At the GGA-PBEsol level, FeSb2 [Pnnm] shows a unit-cell parameter a of 5.774 Å, a unit-cell edge length b of 6.428 Å, a lattice parameter c of 3.119 Å, a mass per unit volume of 8.588 g/cc, an average nearest-neighbour interatomic distance of 2.525 Å and a shortest interatomic distance of 2.525 Å. Experimentally, FeSb2 (Pnnm) has a = 5.833, b = 6.538, c = 3.197 Å (diffraction, on the paper's own axes) and a density of 8.16 g/cm³ (loellingite, 298 K).
According to GGA-PBEsol, a Ni dopant on an Al site (Ni(Al)) (site 1 of 2) in monoclinic GaAlP2 [Cm, monoclinic] (biaxial ε∥ = +0.8% in (001) ({311} in cubic indices), 12.5% Ni) has a unit-cell parameter a of 12.89 Å, a unit-cell edge length b of 3.891 Å, a lattice parameter c of 6.578 Å, an average nearest-neighbor distance at the 4-coordinate dopant site of 2.220 Å and a relative change in mean atomic volume of -1.145 %.
At the GGA-PBEsol level, orthorhombic CsCNS [Pnma, orthorhombic] shows a unit-cell parameter a of 7.944 Å, a unit-cell edge length b of 6.244 Å and a lattice parameter c of 8.263 Å. Measurements on it find a = 7.978, b = 6.332, c = 8.332 Å (diffraction, on the paper's own axes).
According to GGA-PBE, a Zr dopant on a Ca site (Zr(Ca)) in orthorhombic LiCaCu4 [Cmmm, orthorhombic] (+0.5% biaxial strain in the (100) plane ({11-20} of the parent hexagonal lattice), 16.7% Zr doping) has a unit-cell parameter a of 4.986 Å, a unit-cell edge length b of 9.297 Å, a lattice parameter c of 4.195 Å, an average nearest-neighbor distance at the 18-coordinate dopant site of 3.141 Å and a relative change in mean atomic volume of -0.590 %.
At the GGA-PBE level, monoclinic Ni4SiGe3 [Pm, monoclinic] shows a unit-cell parameter a of 5.350 Å, a unit-cell edge length b of 3.444 Å, a lattice parameter c of 5.798 Å and a cell angle beta (conventional cell) of 90.00 degrees.
At the GGA-PBEsol level, trigonal SnGe7 [P3m1, trigonal] shows a unit-cell parameter a of 4.093 Å and a lattice parameter c of 13.41 Å.
According to GGA-PBE, Br substituting for Se in MgZnSSe [Pmm2] (1 in 8) has a unit-cell parameter a of 4.063 Å, a unit-cell edge length b of 4.081 Å, a lattice parameter c of 5.758 Å, an average nearest-neighbor distance at the 4-coordinate dopant site of 2.786 Å and a relative change in mean atomic volume of 2.207 %.
According to r²SCAN+D3(BJ), rhombohedral ScSbSeTe2 [R3m, rhombohedral] has a unit-cell parameter a of 4.115 Å, a lattice parameter c of 29.89 Å, a mass per unit volume of 5.694 g/cc, an average nearest-neighbour interatomic distance of 2.848 Å and an average interlayer distance d of 9.963 Å.
According to GGA-PBE, hexagonal HfMg [P-6m2, hexagonal] has a unit-cell parameter a of 3.042 Å, a lattice parameter c of 5.466 Å, a mass per unit volume of 7.688 g/cc, an average nearest-neighbour interatomic distance of 3.042 Å and a shortest interatomic distance of 3.042 Å.
At the GGA-PBE level, GeSi3O8 [C2] shows a unit-cell parameter a of 7.206 Å, a unit-cell edge length b of 7.203 Å, a lattice parameter c of 7.106 Å and a cell angle beta (conventional cell) of 90.29 degrees.
According to GGA-PBE, a Nb dopant on a W site (Nb(W)) in cubic HfZrW4 [F-43m, cubic] (on 1 of 16 sublattice sites) has a unit-cell parameter a of 7.649 Å, an average nearest-neighbor distance at the 6-coordinate dopant site of 2.724 Å and a relative change in mean atomic volume of 0.418 %.
According to GGA-PBEsol, O substituting for N (next to 3 Ge) in Ge3Si3N8 [P-6] (1 in 16) has a unit-cell parameter a of 7.898 Å, a lattice parameter c of 2.997 Å, an average nearest-neighbor distance at the 3-coordinate dopant site of 1.924 Å and a relative change in mean atomic volume of 1.754 %.